La3AlC (Pm-3m) / DFT-r2SCAN / volume: 28.4 Å³ per atom
tetragonal Ag$_{3}$Sn (I4/mmm, tetragonal) / DFT-PBEsol / volume: 18.2 Å³ per atom; vs experiment: Ag3Sn (Pmmn): volume 18.49 Å³/atom (diffraction)
orthorhombic RbNa$_{2}$H$_{3}$ (Immm, orthorhombic) / mBEEF / volume: 19.0 Å³ per atom
cubic ordered PtSi$_{1.25}$Ge$_{0.75}$ (P$\bar{4}$3m, cubic) / DFT-r2SCAN / volume: 16.8 Å³ per atom
trigonal RbLiHgF$_{6}$ (P312, trigonal) / DFT-HSE06 / volume: 17.7 Å³ per atom
tetragonal BeZnPbSiAs$_{4}$ (I$\bar{4}$, tetragonal) / MACE-MPA-0 (machine-learned potential) / volume: 23.1 Å³ per atom
monoclinic SrZrAs$_{2}$O$_{8}$ (C2/m, monoclinic) / DFT-HSE06 / volume: 15.2 Å³ per atom
orthorhombic InAlPBi (P222$_{1}$, orthorhombic) / mBEEF / volume: 28.4 Å³ per atom